First-principles data

We ran HSE06+D3 on a nanosheet of TiCl2 [Fmm2, orthorhombic] (1 monolayer) and found that its electron affinity is 2.99 eV.

When neutral carbon in an interstitial position in La2H5 [I4_1/amd, tetragonal] (28-atom simulation cell, H-rich chemical potentials) is calculated with SevenNet-l3i5 (machine-learned potential), the ΔEf is 1.24 eV.

When zinc substituting for silicon (site 1 of 2) in orthorhombic FeSi2 (sublattice concentration 1/16) is calculated with r²SCAN+rVV10, the calculated widest band gap in the vicinity of the Fermi level is 0.240 eV and the calculated ε(lowest unoccupied) − ε(highest occupied) is 0.000 eV. As measured, undoped FeSi2 (beta (orthorhombic), Cmce) has a band gap of 0.81 eV (single crystal, 4 K, optical transmission).

We ran r²SCAN+rVV10 on a neutral Cr-on-Ti antisite in Cr2TiO4 [Fddd] (28-atom cell) (remark: doubtful: it relaxed to a cell whose proportions differ from the given one's by over 8%) and found that its net μ_spin per cell is 2 μ_B and its maximum local spin moment is 3.113 μ_B.

When Zn2SnO4 [Cmmm] is calculated with HSE06, the calculated widest band gap in the vicinity of the Fermi level is 2.438 eV and the calculated ε(lowest unoccupied) − ε(highest occupied) is 2.438 eV.

We ran PBEsol on Cl substituting for F (next to 6 F and 3 La) in LaF3 [P-3c1] (1 in 54) and found that its energy of substitution is 3.04 eV.

When GaInSe2 [Pmm2, orthorhombic] is calculated with HISS, the calculated VBM–CBM gap is 1.82 eV.

We ran r2SCAN on mercury substituting for indium in NbInO4 [P2/c, monoclinic] (sublattice concentration 1/4) and found that its energy of substitution is 5.42 eV.

When a nanosheet of AlSiTe [R-3m, rhombohedral] (1 monolayer) is calculated with r²SCAN+rVV10, the electron affinity is 3.36 eV.

When a sheet of Bi2Sb2Te3Se3 is calculated with PBEsol, the mixing energy relative to isostructural BiSbTe3 and BiSbSe3 sheets is 15.64 meV atom⁻¹.

When neutral hydrogen in an interstitial position in SnPdBa [P2_13, cubic] (24-atom host supercell) is calculated with r2SCAN, the DOS within ~0.4 eV of EF is 0.381 states/eV per atom.

We ran SCAN+rVV10 on the (10-10) surface of Mg3Y3PtSi2 [P-62m] (6.2 Å film) and found that its calculated VBM–CBM gap is 0.00 eV.

We ran r2SCAN on Sc substituting for Y (6-fold site) in Y3CuO6 [P-1] (1 in 9) and found that its energy of substitution is 0.22 eV.

When the (010) facet of double perovskite TaAlCa2O6 (8.1 Å thick) is calculated with r²SCAN+rVV10, the ionisation energy is 6.15 eV.

When a neutral native vanadium interstitial in VKS2O8 [C2/m, monoclinic] (36-atom host supercell) is calculated with r2SCAN, the net μ_spin per cell is 11 μ_B and the maximum local spin moment is 2.393 μ_B.

When a neutral missing platinum atom (next to 8 Pt and 4 Sb) in Pt6CrSb [P4/mmm, tetragonal] (32-atom host supercell) is calculated with PBEsol, the DOS within ~0.4 eV of EF is 0.940 states/eV per atom, the spin polarisation of the electronic states near the Fermi level is 46.46 %, the net μ_spin per cell is 13.57 μ_B and the maximum local spin moment is 2.946 μ_B.

We ran PBEsol on lithium substituting for molybdenum in WC-type MoC (sublattice concentration 1/18) and found that its energy of substitution is 3.97 eV.

We ran HSE06 on Sn3GaPt2Ca2 [Cm, monoclinic] and found that its DOS within ~0.4 eV of EF is 0.278 states/eV per atom.

We ran LDA on NaK5P2 [P3m1, trigonal] (remark: doubtful: it includes the strain energy of another functional's geometry) and found that its enthalpy of mixing ΔH_mix from the P63/mmc end members Na3P and K3P is 23.60 meV atom⁻¹.

When Li substituting for Al in rhombohedral BiAlO3 [R3c] (1 in 8) is calculated with r²SCAN+rVV10, the calculated widest band gap in the vicinity of the Fermi level is 3.013 eV and the calculated ε(lowest unoccupied) − ε(highest occupied) is 0.386 eV.

We ran r²SCAN+D3(BJ)-ATM on the (010) facet of GaIn2P2As [Cm, monoclinic] (4.1 Å thick) and found that its surface energy is 0.65 J/m^2.

When ZrInTe [I4/mmm] is calculated with MACE-MPA-0 (machine-learned potential), the wavenumber of the lowest-lying optical phonon at the Brillouin zone centre (negative if imaginary) is 66.60 1/cm.

When fluorine substituting for oxygen in TiLaO3 [R-3c, rhombohedral] (sublattice concentration 1/18) is calculated with HSE06, the energy of substitution is 1.19 eV.

We ran HSE06 on a neutral iridium-on-tungsten antisite in PdIr9W2 [P4/mmm, tetragonal] (48-atom simulation cell, with respect to the elemental phases) (remark: doubtful: it includes the strain energy of another functional's geometry) and found that its ΔEf is 2.21 eV.